First-principles data

| compound | space group | case | theory | remark | result | experiment |
|---|---|---|---|---|---|---|
| KCo₂ThN₂ | #132 | - | r²SCAN | the magnetic order is undecided | magnetic moment per atom 0.52 μ_B/atom | - |
| LiCuO | I4/mmm | - | GGA-PBEsol | - | heat of formation -1.20 eV atom⁻¹ | formation enthalpy -391.9 kJ/mol (powder, 298 K, oxide melt drop solution calorimetry) |
| scheelite-type barium tungstate | #88 | - | r²SCAN | - | calculated direct band gap 5.29 eV | - |
| LiZr₂O₃ | #193 | (101̄0)-oriented surface | r²SCAN | - | surface energy 1.80 J/m² | - |
| Sc2TeS | R3m | - | r²SCAN+rVV10 | - | shear modulus μ 57 GPa; Young's modulus E 142 GPa | - |
| delafossite CuRhO₂ | - | - | r²SCAN | - | density ρ 7.04 g/cc; E_compound − E_competing phases -36 meV per atom; E_coh per atom 4.56 eV atom⁻¹ | - |
| CaMgAl₄O₈ | #11 | - | HSE | - | heat of formation -3.05 eV atom⁻¹ | - |
| UTaO₅ | #15 | - | r²SCAN+U | - | heat of formation -3.36 eV atom⁻¹ | - |
| V₁₀Re₃Fe₃Sb₂ | #139 | (001)-oriented surface | r²SCAN | - | ΔE_ads of undissociated H₂ at the r²SCAN level -0.26 eV | - |
| Ba2La2ThSb3S2 | I4/mmm | - | r²SCAN+rVV10 | - | cell volume per atom 33.3 Å3/atom | - |
| Y₄N₂Te₃ | #52 | - | r²SCAN | - | cell volume per atom 26.0 Å3/atom | - |
| Ti₆Sn₂H | #139 | - | r²SCAN | - | maximum magnetic moment on an individual atom 0.68 μB; net magnetization 0.00 T; magnitude of the spin polarisation of the Fermi-level density of states 0.00 %; magnetic energy difference ΔE = E_other − EFM (lowest-energy other order) -60 meV per magnetic atom | - |
| Ru₃Ir₂ZnSi₄ | #12 | - | a learned potential, at 300 K with vibrations, on a structure that the potential relaxed and DFT didn't | - | vibrationally corrected equilibrium volume at 300 K (machine learning interatomic potential) 12.72 Å3/atom | - |
| Sc₅Pd₄Pt₅ZnSn₄ | #160 | - | r²SCAN | - | magnetic moment per atom 0.00 μ_B/atom | - |
| delafossite CuCoO₂ | - | - | r²SCAN+U | - | calculated direct band gap 2.01 eV | - |
| Ni₆InTe₂ | #107 | - | r²SCAN | - | heat of formation -0.11 eV atom⁻¹ | - |
| AgAlO2 | Pna21 | - | r²SCAN | - | calculated bandgap energy 1.28 eV | band gap 2.8 eV (powder) |
| BaSrTh₂Sc₄Pt₂Ge₂N₂ | #51 | - | r²SCAN | - | heat of formation -1.22 eV atom⁻¹ | - |
| PdAg₇ | #225 | (111)-oriented surface | r²SCAN | on the PdAg3 side of (111), next to Ag and Pd | dissociative chemisorption energy of H₂ with fragments on neighbouring sites at the r²SCAN level -0.40 eV | - |
| ZrZnGe | Pnma | - | r²SCAN | - | density ρ 7.43 g/cc; E_compound − E_competing phases 24 meV per atom; E_coh per atom 4.26 eV atom⁻¹; DOS at the Fermi level 0.13 per eV per atom | - |
| AgSbTeO6 | P-31c | - | r²SCAN | - | calculated bandgap energy 0.70 eV | - |
| reidite-type hafnium orthosilicate | - | - | r²SCAN | - | self-trapping energy for holes 0.48 eV; separation between the STH level and the top of the valence band 1.55 eV | - |
| Rb₂NaTmF₆ | #87 | - | r²SCAN | - | separation between the STH level and the top of the valence band 4.90 eV; self-trapping energy for holes 1.86 eV; energy barrier for small-polaron hopping of holes 0.24 eV | - |
| TlIn₆Al₈IrO₂₄ | #10 | - | r²SCANh | - | magnetic moment per atom 0.00 μ_B/atom | - |